- B2PAs [I-42d, No. 122]: DFT (r2SCAN) average volume per atom 13 Å³ per atom
- C8H14O4 [P1, No. 1]: SOGGA11 (remark: doubtful) hole eff. mass (directional harmonic avg.) 6.750 m₀
- Bi4Sb3Se [Pm]: DFT-LDA density of states within about 0.2 eV of the Fermi energy 0.504 states/eV per atom
- Ag3CuIn4Te8 [P-4, No. 81]: hybrid DFT (HSE06) theoretical band gap 1.0 eV
- HgCdSeTe [R3m, No. 160]: Stillinger-Weber (force field) min. optical phonon freq. at Γ (imag. as negative) 50.71 cm^-1
- Mn2RuGa [P4/mmm, No. 123]: WC (remark: not the ground state) μ_orb of the most magnetic element 0.034 μ_B
- Hf3RhCo4Ir4 [P2/m, No. 10]: DFT (PBEsol) density of states within about 0.4 eV of the Fermi energy 1.092 states/eV per atom, spin polarization around the Fermi energy -7.81 %, largest atomic spin magnetic moment 0.550 μ_B
- SnGe2SiO8 [Cmmm, No. 65], -0.8% [010] uniaxial strain: DFT (PBEsol) hole eff. mass (directional harmonic avg.) 1.363 m₀, energy difference ΔE with respect to the unstrained lattice 0.966 meV atom⁻¹, applied uniaxial stress (σ > 0 for tension) -3.500 GPa
- Sr3CaZn4O8 [Pm, No. 6]: hybrid DFT (HSE06) theoretical minimum vertical band gap 3.835 eV
- TiTaO4 [I-4m2], +1.6% biaxial strain in the (001) plane, other dimensions held: MACE-MPA-0 (machine-learned potential) energy difference ΔE with respect to the unstrained lattice 7.646 meV atom⁻¹, average in-plane stress (tensile positive) 5.827 GPa
- Sr2BiSbO4BrCl [Pm, No. 6]: DFT (PBEsol) CBM effective mass 0.87 m₀
- RbYIn2Br6 [R3], +1.6% biaxial strain in the (10-10) plane, other dimensions held: revPBE0 theoretical minimum vertical band gap 5.088 eV
- InScB2N4 [I-42m, No. 121]: DFT (PBEsol) bulk modulus B 219 GPa
- Ti4Rh4Bi3As [P-43m, No. 215]: hybrid DFT (HSE06) average volume per atom 19 Å³ per atom
- Sr2Pd4As3 [I-4m2], at 6 GPa: hybrid DFT (HSE06) theoretical band gap 0.0 eV
- tetragonal CaTiO3, +2.25% shear, axes [100] and [001]: DFT (r2SCAN) theoretical band gap 2.7 eV [experiment: unstrained CaTiO3 (Pnma): band gap 3.24 eV (powder, diffuse reflectance)]
- Ce2S2Te [I4/mmm]: DFT (PBEsol) density of states within about 0.2 eV of the Fermi energy 3.263 states/eV per atom, spin polarization around the Fermi energy 99.21 %, largest atomic spin magnetic moment 0.917 μ_B
- Sr5Se4Te [I4/m, No. 87]: DFT (PBEsol) E_f -2.0 eV per atom
- C10Br8 [P21/c, No. 14]: rVV10 min. optical phonon freq. at Γ (imag. as negative) 20.66 cm^-1
- Sr2GeS4 [P21/m, No. 11]: DFT-LDA (remark: doubtful: it includes the strain energy of another functional's geometry) E_f -1.5 eV per atom
- Au4Ag4Cd [I4/mmm]: hybrid DFT (HSE06) E_f -0.1 eV per atom
- MnFe2Ni [P4/mmm, No. 123], +1.6% isotropic strain within the (001) plane: DFT (r2SCAN) (remark: doubtful) average volume per atom 12 Å³ per atom
- Mg2PdO3 [Immm, No. 71]: LAK density of states within about 0.2 eV of the Fermi energy 0.581 states/eV per atom
- RbKHfCl6 [I-4, No. 82]: DFT (PBEsol) min. optical phonon freq. at Γ (imag. as negative) 21.79 cm^-1, average high-frequency dielectric constant 2.948, directionally averaged long-wavelength refractive index 1.717, extraordinary minus ordinary refractive index -0.002
- Si2H2Cl4 [P21/c, No. 14]: HSE06+D3(BJ) theoretical band gap 5.8 eV
- CrV2MoO6 [R3, No. 146]: DFT (PBEsol) average volume per atom 10 Å³ per atom
- Ta2Mo5 [C2/m, No. 12], lattice fixed to that of V2Mo5: DFT (r2SCAN) ⟨dNN⟩ 2.663 Å, mean distance between the tantalum site and the 8 closest atoms 2.702 Å
- HfV2NiSi4 [Pm]: MACE-MPA-0 (machine-learned potential) bulk modulus B 156 GPa
- UFe5Si3 [P4/mmm, No. 123]: DFT (PBEsol) (remark: doubtful) net magnetic moment μ 0.3 μB/atom
- Mg2Cd3ZnO6 [P2/m, No. 10], -0.5% [010] uniaxial strain: DFT (r2SCAN) theoretical minimum vertical band gap 1.325 eV
- InTlF6 [R-3, No. 148]: revTPSS CBM effective mass 0.52 m₀
- C4Cl4S3 [P-1, No. 2]: DFT-LDA theoretical band gap 1.3 eV